{"formula": "Rh", "experiment": "volume = 13.75 Å³/atom (diffraction)", "xc": "DFT-PBEsol", "volume [Å³/atom]": 13.5}
{"formula": "InAl2GaSe6", "sg": "Cm", "xc": "SevenNet-0 (machine-learned potential)", "remark": "doubtful: it relaxed to a cell whose proportions differ from the given one's by over 8%", "volume [Å³/atom]": 27.5}
{"formula": "AlGa₂InSe₆", "sg": "R3, rhombohedral", "case": "ε_[0001] = -2%, uniaxial", "xc": "optB88-vdW", "remark": "doubtful: the k-mesh, or the interpolation on it, may be too coarse", "density of states within about 0.2 eV of the Fermi level [states/eV per atom]": 0.023}
{"formula": "W2MoSi6", "sg": "C222", "case": "+3% uniaxial strain along [100]", "xc": "DFT-PBEsol", "energy relative to the unstrained cell [meV/atom]": 13.67, "uniaxial stress, positive in tension [GPa]": 10.71}
{"formula": "FeSi-type RuSi", "sg": "P213", "case": "+3.6% biaxial strain in the (001) plane", "experiment": "unstrained RuSi (FeSi type, P213): density = 8.25 g/cm³", "xc": "DFT-PBEsol", "density [g/cm³]": 8.013, "mean distance to the nearest neighbour [Å]": 2.377, "shortest distance from Ru to its first shell of neighbours [Å]": 2.377, "longest distance from Ru to its first shell of neighbours [Å]": 2.937, "strain normal to the (001) plane [%]": -3.363}
{"formula": "BaHf₂O₆Sr", "sg": "Pmm2, orthorhombic", "case": "+2% equibiaxial strain in (100)", "xc": "PBE+rVV10L", "electron effective mass [m_e]": 0.55}
{"formula": "KNaO", "sg": "F-43m, cubic", "case": "pressurized to 5 GPa", "xc": "GW (G0W0 from PBE)", "theoretical band gap [eV]": 3.59}
{"formula": "Ge2As2Te5", "sg": "P-3m1", "case": "-3% biaxial strain in the (0001) plane", "xc": "rev-vdW-DF2", "strain normal to the (0001) plane [%]": 3.506}
{"formula": "Co2NCl", "sg": "P3m1", "xc": "rSCAN", "density of states within about 0.2 eV of the Fermi level [states/eV per atom]": 0.652, "mean Fermi velocity [10⁵ m/s]": 2.464, "spin polarisation near the Fermi level [%]": 1.47, "largest spin moment on one atom [μB]": 1.881}
{"formula": "RbLiTa2O6", "sg": "Fm-3m", "xc": "DFT-PBE", "electron effective mass [m_e]": 0.40}
{"formula": "PbS₂Zn", "sg": "P3m1, trigonal", "xc": "optB88-vdW", "theoretical smallest direct gap [eV]": 1.604}
{"formula": "CoNi₃Si₈", "sg": "Pmmm, orthorhombic", "case": "+1.5% equibiaxial strain in (001)", "xc": "DFT-r2SCAN", "longest distance from Ni to its first shell of neighbours [Å]": 2.347, "strain normal to the (001) plane [%]": -0.957}
{"formula": "Nb2S5", "sg": "Cmmm", "xc": "DFT (LDA)", "formation energy [eV/atom]": -0.73}
{"formula": "Mg3AlGaO6", "sg": "R3m", "xc": "DFT-PBEsol", "volume [Å³/atom]": 10.9}
{"formula": "SrCaAl2O6", "sg": "P4/mmm", "xc": "SCAN", "density of states within about 0.2 eV of the Fermi level [states/eV per atom]": 0.611}
{"formula": "LiORb", "sg": "P6₃/mmc, hexagonal", "experiment": "LiORb (Pnma): volume = 17.11 Å³/atom (diffraction)", "xc": "optB88-vdW", "volume [Å³/atom]": 15.8}
{"formula": "BiGaS3", "case": "sheet", "xc": "TPSS", "theoretical smallest direct gap [eV]": 2.052}
{"formula": "Mo₃ReS₈", "sg": "Imm2, orthorhombic", "case": "ε_biax = +2% in the (010) plane, all other strains zero", "xc": "rev-vdW-DF2", "density of states within about 0.4 eV of the Fermi level [states/eV per atom]": 0.332, "energy relative to the unstrained cell [meV/atom]": 8.814, "mean in-plane stress, positive in tension [GPa]": 3.969}
{"formula": "AuGaSe2", "sg": "P3m1", "case": "at 2 GPa", "xc": "DFT (LDA)", "remark": "doubtful", "mean Fermi velocity [10⁵ m/s]": 2.973}
{"formula": "In₄SSeTe₂", "sg": "P3m1, trigonal", "xc": "PBE+D3(BJ)", "formation energy [eV/atom]": -0.38}
{"formula": "Cl₂Cu", "sg": "Pnnm, orthorhombic", "case": "-2% equibiaxial strain in (010)", "experiment": "unstrained Cl2Cu (monoclinic layered, C2/m): ordered moment = 0.5 μB (for Cu, 2 K, neutron powder diffraction)", "xc": "rev-vdW-DF2", "density of states within about 0.2 eV of the Fermi level [states/eV per atom]": 0.451, "spin polarisation near the Fermi level [%]": -9.23, "largest spin moment on one atom [μB]": 0.417, "energy relative to the unstrained cell [meV/atom]": 4.030, "mean in-plane stress, positive in tension [GPa]": -1.223}
{"formula": "Ga", "sg": "Cmce", "case": "-3.6% biaxial strain in the (001) plane, other dimensions held", "xc": "RPBE", "density of states within about 0.2 eV of the Fermi level [states/eV per atom]": 0.213, "energy relative to the unstrained cell [meV/atom]": 19.43, "mean in-plane stress, positive in tension [GPa]": -4.679}
{"formula": "CdSeTeZn", "sg": "Pm, monoclinic", "case": "-2% equibiaxial strain in (001)", "xc": "DFT-PBE", "electron effective mass [m_e]": 0.07}
{"formula": "FePt2Ni", "sg": "P4/mmm", "case": "-1% uniaxial strain along [001]", "xc": "DFT-PBEsol", "volume [Å³/atom]": 13.1}